First-principles data

compound, space group, system, experimental value, functional, remark, result
In4As3P, P-43m, -, -, SCAN, -, calculated lowest direct band-gap energy E_dir 0.174 eV
cubic Ba₂ZrTiO₆, "Fm-3m, #225", "uniaxial strain ∥ [110]: -1.5%, transverse dimensions constant", -, DFT (LDA), -, strain-induced change in total energy 3.334 meV atom⁻¹; uniaxial tensile stress (negative in compression) -5.220 GPa
In2AsP, P3m1, +2% biaxial strain in the (0001) plane, -, AM05, -, strain-induced change in total energy 7.804 meV atom⁻¹; mean in-plane normal stress in the tension-positive convention 2.353 GPa
monoclinic LuYTa₂O₈, "C2, #5", -, -, DFT-PBE, -, average Lu-site bond length (8 nearest neighbors) 2.351 Å
monoclinic Ga₆PAs₂Sb₃, "Pm, #6", "ε_[001] = +1.5%, uniaxial", -, DFT-PBE, -, maximum first-shell As–neighbour separation r_max 2.538 Å; mean transverse normal strain -0.333 %
PdCo3, P4/mmm, -, -, DFT-PBEsol, -, mean density of states in a window of roughly ±0.2 eV centred on EF 1.116 states/eV per atom; mean carrier speed at the Fermi energy 3.091 10⁵ m/s; spin polarization near the Fermi level -71.06 %; largest on-site spin moment 1.843 Bohr magnetons; polarization-averaged intraband plasma energy 6.636 eV; Drude ħω_p (ab-plane component) 6.899 eV
rhombohedral MnCoC₂O₆, "R-3, #148", -, -, PET-OMat-S (machine-learned potential), -, lowest optical-branch frequency at the BZ center (negative for an imaginary mode) 170.8 cm⁻¹
orthorhombic Pd₅Mg₃, "Pbam, #55", -, -, PET-OMat-S (machine-learned potential), -, V/N 16 Å³/atom
monoclinic MnGaS₂I, "P2/m, #10", -, -, PET-OMat-S (machine-learned potential), -, highest Γ-point phonon frequency of the simulation cell 340.8 cm⁻¹
3C-silicon carbide, -, -, bulk modulus 224 GPa (β (cubic)), SevenNet-l3i5 (machine-learned potential), -, K0 196 GPa
monoclinic Tl₂PbSe₃, "C2/m, #12", -, -, DFT-PBEsol, -, mean density of states in a window of roughly ±0.4 eV centred on EF 0.435 states/eV per atom
YTiAl2O6, I-42m, -, -, mBJ, -, largest on-site spin moment 0.905 Bohr magnetons
cubic ordered InSb₀.₂₅P₀.₇₅, "P-43m, #215", -, -, PET-OMAD-S (machine-learned potential), -, lowest optical-branch frequency at the BZ center (negative for an imaginary mode) 54.14 cm⁻¹
Si7C, P3m1, +0.8% uniaxial strain along [11-20], -, PW91, -, calculated E_gap 0.0 eV
monoclinic Sn₂Si₄C₅Ge, "Cm, #8", -, -, DFT-PBEsol, -, polycrystalline shear wave velocity 4.342 km/s; θD from elastic constants 601.7 K
trigonal Pb₂HgSeTe₂, "P3m1, #156", -, -, rSCAN, -, CBM effective mass 0.40 mₑ
monoclinic Al₇InN₄P₄, "Cm, #8", "(010) in-plane biaxial strain of +3%, no out-of-plane cell relaxation", -, r²SCAN+D3(BJ), -, calculated E_gap 0.4 eV
hexagonal AuMg₃, "P6₃/mmc, #194", in the AuHg₃ lattice, -, PBE+D4, doubtful, mean density of states in a window of roughly ±0.2 eV centred on EF 0.353 states/eV per atom
rhombohedral CoSnO₃ (cobalt metastannate), "R-3, #148", -, -, DFT-HSE06, not the ground state, net spin moment 0.0 μB/atom
FeCl3, Pm-3m, -, FeCl3 (R-3): volume 23.04 Å³/atom (diffraction), SevenNet-0 (machine-learned potential), -, V/N 26 Å³/atom
GaAlSb2, P3m1, "-1.5% biaxial strain in the (10-10) plane, other dimensions held", -, DFT-PBEsol, -, lowest optical-branch frequency at the BZ center (negative for an imaginary mode) 29.85 cm⁻¹
hexagonal Nb₂MnCo₃, "P6₃/mmc, #194", -, -, DFT-PBEsol, -, mean density of states in a window of roughly ±0.4 eV centred on EF 1.299 states/eV per atom; spin polarization near the Fermi level 4.18 %; largest on-site spin moment 0.946 Bohr magnetons
hexagonal Nb₅N₆, "P6₃/mcm, #193", -, volume 11.02 Å³/atom (diffraction), SevenNet-l3i5 (machine-learned potential), -, V/N 11 Å³/atom
CoCrS2Br2, -, sheet, -, DFT-HSE06, -, largest on-site spin moment 2.998 Bohr magnetons
cubic MnTe₂ (manganese ditelluride), "Pa-3, #205", -, -, RPBE, -, net spin moment 0.8 μB/atom
monoclinic ZnCo₄O₇, "C2/c, #15", -, -, DFT-r2SCAN, -, net spin moment 0.0 μB/atom
hexagonal V₂SiN₂S₂, "P-6m2, #187", -, -, DFT-PBE, without LO-TO splitting, highest phonon wavenumber at q = 0 (without LO–TO splitting) 886 cm⁻¹
rhombohedral ordered AlP₀.₈As₀.₂, "R3m, #160", -, -, PET-MAD-S 1.6+D3(BJ) (machine-learned potential), -, Voigt–Reuss–Hill shear modulus 46.54 GPa; Young's modulus (Voigt–Reuss–Hill average) 116.8 GPa; elastic modulus C11 150.8 GPa; elastic modulus C12 48.86 GPa; elastic modulus C13 38.74 GPa; elastic modulus C33 161.8 GPa
tetragonal Pb₂ZrNbO₆, "P4/mmm, #123", -, -, DFT-PBE, -, mean density of states in a window of roughly ±0.2 eV centred on EF 0.334 states/eV per atom
trigonal InGa₂N₃, "P3m1, #156", -, -, DFT-PBEsol, -, calculated E_gap 0.4 eV
trigonal ZrW₂MoN₄, "P3m1, #156", -, -, LAK, -, mean density of states in a window of roughly ±0.2 eV centred on EF 0.349 states/eV per atom
ZrTaW2Mo4, R-3m, -, -, PET-OMat-S (machine-learned potential), -, ΔHf -0.1 eV/atom